Ba2 O6 Ti1 Zr1 [P4/mmm, No. 123] was studied in rSCAN, where its calculated direct gap E_g,dir equals 2.679 eV.
Be2 Cd1 Hg1 S4 [P3m1, No. 156] (ε_[0001] = +0.75%, uniaxial) was studied in HSE06@PBE, where its calculated direct gap E_g,dir equals 1.807 eV.
Within HSE06@PBE, lithium hydride [Fm-3m, No. 225] (-3% (111) biaxial strain) is found to have a calculated direct gap E_g,dir of 3.927 eV.
NaO [P-62m] was studied in HSE06@PBE, where its calculated direct gap E_g,dir equals 4.212 eV.
Within PBEsol, strontium aluminum niobate [P4/mmm, No. 123] is found to have a calculated direct gap E_g,dir of 1.105 eV.
β-copper(I) chloride (ε_[1-100] = -2%, uniaxial) was studied in HSE06, where its calculated direct gap E_g,dir equals 2.375 eV. As measured, unstrained CuCl (F-43m) has a band gap of 3.4 eV (0 K).
Al1 Ga5 N6 [P3m1, No. 156] (+1.6% (0001) biaxial strain) was studied in HSE06@PBE, where its calculated direct gap E_g,dir equals 3.288 eV.
Within HSE06@PBE, HfO2 [P42/nmc] (-1.5% uniaxial strain along [001]) is found to have a calculated direct gap E_g,dir of 6.487 eV. Measurements on unstrained HfO2 (monoclinic, P21/c) find a smallest direct gap of 5.61 eV (powder, 300 K, diffuse reflectance).
ordered InP0.8As0.2 [I-4m2, No. 119] was studied in PW91, where its calculated direct gap E_g,dir equals 0.157 eV.
Within HSE06@PBE, K3AuH4O4 [Imm2] is found to have a calculated direct gap E_g,dir of 1.486 eV.
Within r2SCAN, In2O3 [Pbcn] (+1.5% biaxial strain in the (001) plane) is found to have a calculated direct gap E_g,dir of 1.468 eV. In the lab, unstrained In2O3 (cubic bixbyite, Ia-3) shows an optical gap of 3.75 eV.
Within HSE06@PBE, Sn [Fd-3m] (at 8 GPa) (remark: doubtful: the step to a band edge, which was taken from another method's bands, may not hold here) is found to have a calculated direct gap E_g,dir of 0.836 eV. In experiments on Sn (α (gray tin), Fd-3m) at ambient pressure, the band gap is 0.0 eV (zero-gap).
Within HSE06@PBE, ordered MoS0.5Se1.5 [P3m1, No. 156] is found to have a calculated direct gap E_g,dir of 1.687 eV.
O6 Pb2 Sn1 Ti1 [Pmm2, No. 25] (-0.75% (001) biaxial strain) was studied in HSE06, where its calculated direct gap E_g,dir equals 3.409 eV.
bismuth oxyselenide [I4/mmm, No. 139] was studied in HSE06@PBE, where its calculated direct gap E_g,dir equals 2.077 eV.
Sn3GeSi2N8 [Pm] (+1.6% biaxial strain in the (010) plane, other dimensions held) was studied in PBE0@PBE, where its calculated direct gap E_g,dir equals 2.850 eV.